Crystal	Symmetry	Case	Theory	Remark	Result	experiment
trigonal Al3La3RhSn2	No. 157	-	DFT (r2SCAN)	-	lattice parameter along the a axis 7.530 Å; unit cell dimension c 4.541 Å	-
rhombohedral O2SrZn	No. 166	-	DFT (r2SCAN)	-	average volume per atom 18.9 Å^3/atom	O2SrZn (Pnma): volume 13.90 Å³/atom (diffraction)
hexagonal In6LaY2	No. 191	V_Y×, 27 atoms per supercell, pure elements as reference	hybrid DFT (HSE06)	doubtful: it includes the strain energy of another functional's geometry	formation enthalpy 2.45 eV	-
monoclinic NiSi4Ti2Zr	No. 6	V_Ni×, supercell size: 32 atoms	DFT (r2SCAN)	-	mean radial shift ⟨Δr⟩ of the defect's first neighbours (negative if inward) -0.237 Å; maximum displacement of a host atom from its unrelaxed position 1.462 Å	-
(100)-oriented orthorhombic Fe7Mn surface	No. 65	film thickness 4.2 Å	DFT (PBEsol)	doubtful	DOS within ~0.2 eV of E_F 1.168 states/eV per atom; degree of spin polarisation around E_F -45.53 %; largest local spin magnetic moment μ_spin 3.618 Bohr magnetons	-
CsCaHF2	P4/mmm	Sr substituting for Cs, 1 in 8	DFT (r2SCAN)	doubtful: the moment doesn't fit the electron count, so bands are partly filled on this k-mesh	M_tot per cell 0.556 Bohr magnetons; largest local spin magnetic moment μ_spin 0.025 Bohr magnetons	-
rhombohedral Cr3RhS6	No. 148	Sn_Cr (site 2 of 2), 1-in-9 replacement	HSE12s	-	M_tot per cell 5 Bohr magnetons; largest local spin magnetic moment μ_spin 3.245 Bohr magnetons	-
tetragonal MgN2Sn	No. 122	-	DFT (PBEsol)	-	hole effective mass (harmonic mean over directions) 0.346 m₀; shear modulus (VRH average) 59.24 GPa; Hill-averaged Young's modulus 154.1 GPa; single-crystal elastic constant C11 167.1 GPa; single-crystal elastic constant C12 103.9 GPa	-